Compound	Space group	Case	Functional	Remark	Result	expt.
Hg6 S7 Zn1	I-4m2, No. 119	-	PET-MAD-S 1.6 (machine-learned potential)	-	volume per atom 25.1 A^3/atom	-
Al2 B1 N3	P63mc, No. 186	-	PET-OMAD-S (machine-learned potential)	-	volume per atom 9.0 A^3/atom	-
SrAl2ZrO6	R32	at 12 GPa	PBE0@PBE	-	theoretical band-gap energy 6.32 eV	-
ordered AlP0.5As0.5	Cm, No. 8	-	rev-vdW-DF2	-	theoretical minimum direct band gap 1.703 eV	-
Cl12 Cs4 Sn1 Ti1	P4/mmm, No. 123	-	DFT (PBE)	-	volume per atom 33.5 A^3/atom	-
GaAlB2N4	Pmm2	-	PBE+rVV10L	doubtful	m_h* (harmonic average over directions) 0.685 mₑ	-
ordered Hf0.5Ti0.5VO4	Pm, No. 6	-3% biaxial strain in the (001) plane	PET-OMat-S (machine-learned potential)	-	volume per atom 17.3 A^3/atom	-
GaSb	I-4m2	-	DFT (r2SCAN)	-	volume per atom 23.4 A^3/atom	-
germanium oxide (GeO2)	P63/mmc, No. 194	-	DFT (r2SCAN)	-	volume per atom 20.8 A^3/atom	GeO2 (P42/mnm): volume 9.26 Å³/atom (diffraction)
Ba-122 (Ba-122)	-	+1.6% uniaxial strain along [001], other dimensions held	DFT (PBEsol)	-	mean nearest-neighbour distance 2.508 Å; shortest Ba–neighbor distance in the first coordination shell 3.368 Å; first-shell Ba bond distance (max.) 4.343 Å	-
In1 N4 Sc2 Y1	R3m, No. 160	-	PET-MAD-S 1.6+D3(BJ) (machine-learned potential)	without LO-TO splitting	ω_max(Γ) 649 cm⁻¹	-
Al1 Fe1 La2 O6	Fm-3m, No. 225	-	SevenNet-l3i5 (machine-learned potential)	-	lowest Γ-point phonon frequency excluding acoustic modes (imaginary reported as negative) -185.8 cm⁻¹	-
Cs5RbCl6	P2/m	-	WC	-	m_h* (harmonic average over directions) 1.272 mₑ; G_H 12.12 GPa; VRH Young's modulus 30.41 GPa	-
Mo2Ru2CAs3	P3m1	-	PET-MAD-S 1.6 (machine-learned potential)	-	G_H 70.03 GPa; VRH Young's modulus 184.3 GPa; elastic stiffness constant C11 231.5 GPa; elastic stiffness constant C12 74.19 GPa; elastic stiffness constant C13 188.5 GPa; elastic stiffness constant C33 349.1 GPa	-
copper(I) gallium oxide (CuGaO2)	P3m1, No. 156	-	PBE+D3(BJ)	-	ΔH_f -1.04 eV per atom	-
MgZnO2	P4/mmm	+2% uniaxial strain along [100]	DFT-LDA	-	lowest Γ-point phonon frequency excluding acoustic modes (imaginary reported as negative) 179.2 cm⁻¹; average electronic part of the relative permittivity 4.173	-